First-principles data

rVV10 gives HfVI6 in P-31m (remark: not the ground state) a bulk modulus of 16 GPa. rev-vdW-DF2 gives Zr2S3Se in Pm a volume of 23.3 Å³/atom. PET-MAD-S 1.6 (machine-learned potential) gives Y2SbTe in R3m a volume of 30.1 Å³/atom. DFT-r2SCAN gives AlGaSe5 in I-4 (at 1.5 GPa) a static dielectric constant of 21.7. DFT-HSE06 predicts that YPtAs in P-6m2 (remark: doubtful: it includes the strain energy of another functional's geometry) has a formation energy of -1.45 eV/atom. DFT-PBEsol predicts that trigonal ZnLiRbO2 in P3m1 (at the lattice parameters of KLiZnO2) has a calculated band gap of 2.03 eV. PBE0+SOC predicts that rhombohedral ordered In0.5Ga0.25Al0.25N in R3m has a calculated band gap of 2.30 eV. DFT-HSE06 gives Pd5Mg in P-62m (remark: doubtful: it includes the strain energy of another functional's geometry) a formation energy of -0.41 eV/atom. PET-MAD-S 1.6 (machine-learned potential) gives 1T-platinum ditelluride ([1-100]–[11-20] shear strain: +2.25%) a lowest optical phonon at the zone centre (negative if imaginary) of 101.3 cm⁻¹. HSE06+D3(BJ) predicts that orthorhombic InSbSe3 in Cmc21 has a calculated band gap of 0.70 eV. In experiments on InSbSe3 (Pnma), the band gap is 0.92 eV (optical measurement). DFT-r2SCAN gives Lu2Sc4TaO12 in P1 a formation energy of -3.60 eV/atom. rVV10 gives SrCaSc2As2O2 in Pm a density of states within about 0.2 eV of the Fermi level of 0.032 states/eV per atom.